DFT results

formula; symmetry; system; observed; functional; remark; result
BeZn4S4Te; R3m; -; -; vdW-DF3-opt2; -; volume 20.2 Å³ per atom
Ba-Y compound Ba3Y; P4/mmm, #123; -; -; DFT (r2SCAN); doubtful; mean Fermi velocity 2.429 10⁵ m/s
InBr3; C2/m; -; volume 30.33 Å³/atom (diffraction); SevenNet-l3i5+D3(BJ) (machine-learned potential); -; volume 31.5 Å³ per atom
K2PdClBr3; Amm2, #38; -; -; DFT-PBEsol; -; volume 31.8 Å³ per atom
NbCu3; Pm-3m; -; -; hybrid DFT (HSE06); -; computed band gap 0.00 eV
TiWNi2Zn2; P-3m1; -; -; MS0; -; formation energy -0.14 eV per atom
B1 PbTe; -; +2.4% uniaxial strain along [111]; unstrained PbTe (rocksalt, Fm-3m): smallest direct gap 0.32 eV (300 K); DD-RSH-CAM; -; computed smallest direct gap 1.019 eV
Sr2CaGaN3; P4/mmm; +1.8% shear strain between [110] and [001]; -; DFT (r2SCAN); without LO-TO splitting; highest zone-center phonon frequency 826 cm⁻¹
YHBr2; P63/mmc, #194; +2.4% biaxial strain in the (0001) plane; -; PET-MAD-S 1.6+D3(BJ) (machine-learned potential); -; volume 22.9 Å³ per atom
Mg2PH; R-3m, #166; -; -; DFT-PBEsol; -; formation energy -0.27 eV per atom
ordered W0.5Mo0.5Si0.5Ge1.5; Cm, #8; +0.5% uniaxial strain along [100]; -; DFT (r2SCAN); -; computed band gap 0.00 eV
TiRhCuPb; F-43m; -; -; BEEF-vdW; without LO-TO splitting; highest zone-center phonon frequency 170 cm⁻¹